DFT-PBEsol predicts that TiTa2NbAl8 (space group Imm2) has a crystallographic density Dx of 6.304 g/cm³, an average nearest-neighbor distance ⟨dNN⟩ of 2.706 Å, a lattice parameter along the a axis of 3.919 Å, a unit cell dimension b of 3.936 Å, a lattice constant c of 24.54 Å and a ⟨dNN⟩ (Nb site, 12-fold coordination) of 2.848 Å.
DFT-PBE predicts that ordered Ga0.5Al0.5P (space group P-4m2, No. 115) has a crystallographic density Dx of 3.155 g/cm³, an average nearest-neighbor distance ⟨dNN⟩ of 2.382 Å, a lattice parameter along the a axis of 3.896 Å, a lattice constant c of 5.500 Å and a ⟨dNN⟩ (P site, 4-fold coordination) of 2.384 Å.
DFT-PBEsol gives Nb2CN (space group P3m1) a crystallographic density Dx of 8.233 g/cm³, an average nearest-neighbor distance ⟨dNN⟩ of 2.188 Å, a lattice parameter along the a axis of 3.015 Å and a lattice constant c of 16.28 Å.
Experiment gives NaTaO3 (Pm-3m) a = 3.89 Å (perovskite, cubic perovskite cell). Experiment gives NaTaO3 (Pnma) a density of 7.127 g/cm³ (single crystal). DFT-PBEsol predicts that cubic NaTaO3 (space group Pm-3m) has a crystallographic density Dx of 6.791 g/cm³, an average nearest-neighbor distance ⟨dNN⟩ of 2.138 Å, a lattice parameter along the a axis of 3.949 Å and a ⟨dNN⟩ (Na site, 12-fold coordination) of 2.793 Å.
DFT-PBEsol gives AgSbO2 (space group C2/m, No. 12) a crystallographic density Dx of 6.488 g/cm³, an average nearest-neighbor distance ⟨dNN⟩ of 2.057 Å, a lattice parameter along the a axis of 12.18 Å, a unit cell dimension b of 3.274 Å, a lattice constant c of 6.744 Å and an interaxial angle β in the conventional cell of 94.82 deg.
DFT-PBE predicts that CrMoO6 (space group P4mm, No. 99) has a crystallographic density Dx of 3.351 g/cm³, an average nearest-neighbor distance ⟨dNN⟩ of 1.713 Å, a lattice parameter along the a axis of 5.065 Å, a lattice constant c of 4.712 Å and a ⟨dNN⟩ (Cr site, 5-fold coordination) of 1.751 Å.
DFT-r2SCAN gives CsCl-type MgPd (+1% strain applied along the [001] axis) a crystallographic density Dx of 6.938 g/cm³, an average nearest-neighbor distance ⟨dNN⟩ of 2.729 Å, a shortest bond length from Pd to its first coordination sphere of 2.729 Å, a largest Pd–ligand distance in the first coordination shell of 2.729 Å and a ⟨ε⊥⟩ of -0.664 %.
DFT-PBE predicts that Cd3ZnSe4 (space group P-43m) has a crystallographic density Dx of 5.308 g/cm³, an average nearest-neighbor distance ⟨dNN⟩ of 2.570 Å, a lattice parameter along the a axis of 6.080 Å and a ⟨dNN⟩ (Se site, 4-fold coordination) of 2.635 Å.
DFT-r2SCAN predicts that Cd2Ge2S3Te (space group Pmmm) has a crystallographic density Dx of 5.592 g/cm³, an average nearest-neighbor distance ⟨dNN⟩ of 2.746 Å, a lattice parameter along the a axis of 3.948 Å, a unit cell dimension b of 5.645 Å, a lattice constant c of 7.912 Å and a ⟨dNN⟩ (Ge site, 6-fold coordination) of 2.804 Å.
DFT-PBEsol predicts that LaTaO2S2 (space group R-3m, No. 166) has a crystallographic density Dx of 7.383 g/cm³, an average nearest-neighbor distance ⟨dNN⟩ of 2.282 Å, a lattice parameter along the a axis of 4.450 Å, a lattice constant c of 16.37 Å and a ⟨dNN⟩ (La site, 8-fold coordination) of 2.748 Å.
In experiments on SiSSe (phase not stated), the density is 2.63 g/cm³ (orthorhombic, shock-synthesised). PBE+D3(BJ) gives SiSSe (space group P3m1, No. 156) a crystallographic density Dx of 3.994 g/cm³, an average nearest-neighbor distance ⟨dNN⟩ of 2.371 Å, a lattice parameter along the a axis of 3.371 Å, a lattice constant c of 5.877 Å and a ⟨dNN⟩ (Si site, 6-fold coordination) of 2.386 Å.
In experiments on SnO (P4/nmm), the density is 6.446 g/cm³ (tetragonal) and a = 3.8, c = 4.84 Å. rVV10 predicts that romarchite (SnO) has a crystallographic density Dx of 5.977 g/cm³, an average nearest-neighbor distance ⟨dNN⟩ of 2.267 Å, a lattice parameter along the a axis of 3.890 Å, a lattice constant c of 4.946 Å and a minimum distance from Sn to any other atom of 2.267 Å.
r2SCAN+D3(BJ) predicts that ScIn2Sb2As (space group P-6m2, No. 187) has a crystallographic density Dx of 4.854 g/cm³, an average nearest-neighbor distance ⟨dNN⟩ of 2.712 Å, a lattice parameter along the a axis of 4.615 Å, a lattice constant c of 11.00 Å and a ⟨dNN⟩ (Sb site, 4-fold coordination) of 2.963 Å.
In the lab, BaNi2P2 (I4/mmm) shows a = 3.947, c = 11.82 Å. DFT-PBEsol predicts that BaNi2P2 (space group I4/mmm, No. 139) has a crystallographic density Dx of 5.953 g/cm³, an average nearest-neighbor distance ⟨dNN⟩ of 2.440 Å, a lattice parameter along the a axis of 3.863 Å, a lattice constant c of 11.84 Å and a ⟨dNN⟩ (Ni site, 4-fold coordination) of 2.224 Å.
DFT-PBE gives WTaRh3Al7 (space group P312, No. 149) a crystallographic density Dx of 7.819 g/cm³, an average nearest-neighbor distance ⟨dNN⟩ of 2.668 Å, a lattice parameter along the a axis of 4.949 Å, a lattice constant c of 8.635 Å and a ⟨dNN⟩ (Ta site, 12-fold coordination) of 2.829 Å.
rVV10 gives MgGe2PbO5 (space group P3m1, No. 156) a crystallographic density Dx of 5.580 g/cm³, an average nearest-neighbor distance ⟨dNN⟩ of 2.121 Å, a lattice parameter along the a axis of 3.359 Å, a lattice constant c of 13.91 Å and a ⟨dNN⟩ (Pb site, 6-fold coordination) of 2.259 Å.
DFT-r2SCAN predicts that NaFeSn2O6 (space group C2/c) (no spin) has a crystallographic density Dx of 5.638 g/cm³ and an average nearest-neighbor distance ⟨dNN⟩ of 2.012 Å.
Experiment gives Pt3Ga (Pm-3m) a = 3.892 Å (γ', AuCu3 type). DFT-PBEsol predicts that L12 Pt3Ga has a crystallographic density Dx of 18.49 g/cm³, an average nearest-neighbor distance ⟨dNN⟩ of 2.750 Å, a lattice parameter along the a axis of 3.889 Å and a ⟨dNN⟩ (Ga site, 12-fold coordination) of 2.750 Å.
Measurements on CuAlO2 (rhombohedral, R-3m) find a density of 5.104 g/cm³ (X-ray). DFT-PBE predicts that CuAlO2 (space group R3m) has a crystallographic density Dx of 4.425 g/cm³, an average nearest-neighbor distance ⟨dNN⟩ of 1.837 Å, a lattice parameter along the a axis of 3.128 Å, a lattice constant c of 16.28 Å and a ⟨dNN⟩ (Al site, 4-fold coordination) of 1.838 Å.
rev-vdW-DF2 gives Nb3MoSe8 (space group Pmm2, No. 25) a crystallographic density Dx of 6.455 g/cm³, an average nearest-neighbor distance ⟨dNN⟩ of 2.582 Å, a lattice parameter along the a axis of 3.417 Å, a unit cell dimension b of 12.79 Å, a lattice constant c of 5.923 Å and a ⟨dNN⟩ (Nb site, 6-fold coordination) of 2.599 Å.
DFT-PBEsol gives HfRuSi (space group F-43m, No. 216) a crystallographic density Dx of 9.594 g/cm³, an average nearest-neighbor distance ⟨dNN⟩ of 2.586 Å, a lattice parameter along the a axis of 5.972 Å and a ⟨dNN⟩ (Ru site, 8-fold coordination) of 2.586 Å.
In experiments on YIn3 (Pm-3m), a = 4.594 Å (300 K, X-ray diffraction). DFT-r2SCAN predicts that AuCu3-type YIn3 has a crystallographic density Dx of 7.302 g/cm³, an average nearest-neighbor distance ⟨dNN⟩ of 3.266 Å, a lattice parameter along the a axis of 4.619 Å and a ⟨dNN⟩ (In site, 12-fold coordination) of 3.266 Å.
DFT-PBE predicts that ScHfN2F (space group P-6m2, No. 187) has a crystallographic density Dx of 6.711 g/cm³, an average nearest-neighbor distance ⟨dNN⟩ of 2.086 Å, a lattice parameter along the a axis of 3.423 Å, a lattice constant c of 6.595 Å and a ⟨dNN⟩ (Sc site, 5-fold coordination) of 2.017 Å.
Measurements on ZnS (P63mc) find a = 3.81, c = 12.46 Å (4H). Measurements on ZnS (phase not stated) find a density of 4.079 g/cm³ (300 K). DFT-PBEsol predicts that 4H-ZnS (space group P63mc) has a crystallographic density Dx of 4.204 g/cm³, an average nearest-neighbor distance ⟨dNN⟩ of 2.320 Å, a lattice parameter along the a axis of 3.787 Å, a lattice constant c of 12.40 Å and a minimum distance from Zn to any other atom of 2.319 Å.
DFT-PBEsol predicts that CsLaMoO5 (space group P4/nmm, No. 129) has a crystallographic density Dx of 5.001 g/cm³, an average nearest-neighbor distance ⟨dNN⟩ of 2.068 Å, a lattice parameter along the a axis of 5.853 Å, a lattice constant c of 8.680 Å and a ⟨dNN⟩ (Cs site, 4-fold coordination) of 3.001 Å.
DFT-PBE gives HgPtO2 (space group R-3m, No. 166) a crystallographic density Dx of 11.47 g/cm³, an average nearest-neighbor distance ⟨dNN⟩ of 2.022 Å, a lattice parameter along the a axis of 3.306 Å and a ⟨dNN⟩ (Hg site, 6-fold coordination) of 2.340 Å.
rev-vdW-DF2 predicts that CaSn3O4 (space group Cm, No. 8) has a crystallographic density Dx of 5.569 g/cm³, an average nearest-neighbor distance ⟨dNN⟩ of 2.172 Å, a lattice parameter along the a axis of 4.945 Å, a unit cell dimension b of 4.692 Å, a lattice constant c of 11.92 Å and an interaxial angle β in the conventional cell of 97.30 deg.
DFT-r2SCAN predicts that ordered Ti0.75Zr0.25O2 (space group Pm, No. 6) has a crystallographic density Dx of 2.847 g/cm³, an average nearest-neighbor distance ⟨dNN⟩ of 1.862 Å, a lattice parameter along the a axis of 6.043 Å, a unit cell dimension b of 3.806 Å, a lattice constant c of 9.200 Å and an interaxial angle β in the conventional cell of 90.87 deg.
DFT-r2SCAN gives SrTiO2 (space group R3m) a crystallographic density Dx of 4.218 g/cm³, an average nearest-neighbor distance ⟨dNN⟩ of 2.045 Å, a lattice parameter along the a axis of 3.536 Å, a lattice constant c of 18.27 Å and a ⟨dNN⟩ (Ti site, 4-fold coordination) of 2.003 Å.
DFT-PBE gives Fe3CoPt4Ag4 (space group Pmm2, No. 25) a crystallographic density Dx of 13.10 g/cm³, an average nearest-neighbor distance ⟨dNN⟩ of 2.712 Å, a lattice parameter along the a axis of 3.870 Å, a unit cell dimension b of 3.965 Å, a lattice constant c of 11.88 Å and a ⟨dNN⟩ (Ag site, 12-fold coordination) of 2.806 Å.
DFT-PBEsol gives Cu3Au-type Pt3Sn (-2.25% isotropic strain within the (110) plane) a crystallographic density Dx of 18.46 g/cm³, an average nearest-neighbor distance ⟨dNN⟩ of 2.769 Å, a shortest bond length from Sn to its first coordination sphere of 2.769 Å, a largest Sn–ligand distance in the first coordination shell of 2.920 Å and an εzz (z normal to the (110) plane) of 3.075 %.
DFT-r2SCAN predicts that VRuN (space group I-4m2) has a crystallographic density Dx of 8.479 g/cm³, an average nearest-neighbor distance ⟨dNN⟩ of 1.990 Å, a lattice parameter along the a axis of 4.026 Å, a lattice constant c of 8.022 Å and a ⟨dNN⟩ (V site, 3-fold coordination) of 1.996 Å.